{"formula": "CaZrP2", "sg": "R-3m", "case": "Ti substituting for Zr, 1 in 7", "xc": "v2-sregTM", "density of states within about 0.4 eV of the Fermi energy [states/eV per atom]": 0.171}
{"formula": "tetragonal ScHfCu", "sg": "I4mm", "case": "(110) slab, t_film = 6.7 Å", "xc": "BLYP", "E_vac − EF [eV]": 2.44}
{"formula": "FeIn2S4", "sg": "I-42m", "case": "neutral S interstitial, 35-atom cell", "xc": "HSE06", "remark": "doubtful", "computed width of the largest electronic gap close to EF [eV]": 1.335, "expt.": "undoped FeIn2S4 (alloy, Fd-3m): band gap = 1.46 eV (20 K, optical transmission)"}
{"formula": "WMoS3Se", "sg": "P2/m", "case": "sheet, 1 layer", "xc": "TM", "remark": "doubtful", "CBM depth below vacuum [eV]": 3.76}
{"formula": "chalcopyrite copper aluminium disulphide", "case": "palladium substituting for aluminum (Pd_{Al}), 1 of 8 replaced", "xc": "r²SCAN", "remark": "doubtful", "computed width of the largest electronic gap close to EF [eV]": 1.557, "expt.": "undoped CuAlS2 (chalcopyrite, I-42d): band gap = 3.5 eV (direct)"}
{"formula": "cubic Co6BSn2", "sg": "Fm-3m", "case": "(111) slab, t_film = 8.6 Å", "xc": "PBEsol", "remark": "doubtful", "density of states within about 0.2 eV of the Fermi energy [states/eV per atom]": 1.297, "spin polarization around the Fermi energy [%]": -58.84}
{"formula": "triclinic RuP3", "sg": "P-1", "case": "(001) slab, t_film = 18.1 Å", "xc": "PET-MAD-S 1.6+D3(BJ) (machine-learned potential)", "surface energy [J/m^2]": 2.04}
{"formula": "ZrTiNb2Mn8", "sg": "P3m1", "xc": "MACE-MPA-0 (machine-learned potential)", "volume per atom [Å^3/atom]": 13.4}
{"formula": "Mg2Tl", "sg": "P31m", "case": "neutral Tl vacancy (site 1 of 2), 54-atom cell, Mg-rich", "xc": "PBEsol", "formation enthalpy [eV]": 0.53}
{"formula": "tetragonal Nb2Co2In", "sg": "P4/mbm", "case": "(101) slab, t_film = 8.4 Å", "xc": "HISS", "computed E_gap [eV]": 0.00}
{"formula": "monoclinic Ni7Cu3", "sg": "C2/m", "xc": "PET-OMat-S (machine-learned potential)", "minimum optical phonon frequency ω_min at the Γ point (imaginary modes negative) [cm⁻¹]": 114.5}
{"formula": "A15 Mo3Pt", "sg": "Pm-3n", "case": "Ag substituting for Pt, 1 in 8", "xc": "PBEsol+DMFT", "maximum long-time d-shell magnetic moment in the paramagnetic phase [Bohr magnetons]": 0.136, "instantaneous d-shell moment (maximum over sites) [Bohr magnetons]": 1.781}
{"formula": "Y4PdS2", "sg": "Cmcm", "xc": "r²SCAN", "density of states within about 0.4 eV of the Fermi energy [states/eV per atom]": 0.584}
{"formula": "tetragonal ScNbPd14", "sg": "P4/mmm", "case": "neutral palladium vacancy (V_{Pd}) (site 4 of 5), 32-atom host supercell, chemical potentials taken from the elemental phases", "xc": "r²SCAN", "formation enthalpy [eV]": 1.50}
{"formula": "molybdic oxide-II", "case": "ruthenium substituting for molybdenum (Ru_{Mo}), 1 of 8 replaced", "xc": "r²SCAN-L", "net magnetic moment of the simulation cell (spin only) [Bohr magnetons]": 2, "maximum local spin moment [Bohr magnetons]": 0.982}
{"formula": "orthorhombic TiIrGe", "sg": "Pnma", "xc": "MS0", "density of states within about 0.4 eV of the Fermi energy [states/eV per atom]": 0.635}
{"formula": "rhombohedral Sc2SiTe", "sg": "R-3m", "xc": "PBEsol", "density of states within about 0.2 eV of the Fermi energy [states/eV per atom]": 0.217, "Fermi velocity averaged over the Fermi surface [10⁵ m/s]": 5.752, "polycrystalline shear modulus in the Voigt-Reuss-Hill approximation [GPa]": 40.28, "E_VRH [GPa]": 102.3, "elastic stiffness constant C11 [GPa]": 121.3, "elastic stiffness constant C12 [GPa]": 43.19}
{"formula": "zinc-blende ZnS", "case": "palladium substituting for zinc (Pd_{Zn}), 1 of 16 replaced", "xc": "AM05+U", "net magnetic moment of the simulation cell (spin only) [Bohr magnetons]": 1.999, "maximum local spin moment [Bohr magnetons]": 0.857}
{"formula": "monoclinic La2AgSi", "sg": "P21/m", "xc": "LDA", "density of states within about 0.4 eV of the Fermi energy [states/eV per atom]": 0.983}
{"formula": "rhombohedral Cr2GaN", "sg": "R3m", "xc": "PBEsol", "formation enthalpy [eV per atom]": -0.39}
{"formula": "D024 TiPt3", "sg": "P63/mmc", "case": "lead substituting for platinum (Pb_{Pt}) (site 1 of 2), 1 of 24 replaced", "xc": "HSE06", "energy of substitution [eV]": 3.04}
{"formula": "rhombohedral Hf6NbC7", "sg": "R-3m", "xc": "PBEsol", "density of states within about 0.4 eV of the Fermi energy [states/eV per atom]": 0.202}
{"formula": "kesterite Cu2ZnGeS4", "sg": "I-4", "case": "Mn substituting for Cu (site 1 of 2), 1 in 8", "xc": "HSE06", "remark": "doubtful: it includes the strain energy of another functional's geometry", "energy of substitution [eV]": 0.36}
{"formula": "tetragonal tungsten digermanide (WGe2)", "sg": "I4/mmm", "case": "arsenic substituting for germanium (As_{Ge}), 1 of 18 replaced", "xc": "HSE06", "energy of substitution [eV]": 0.34}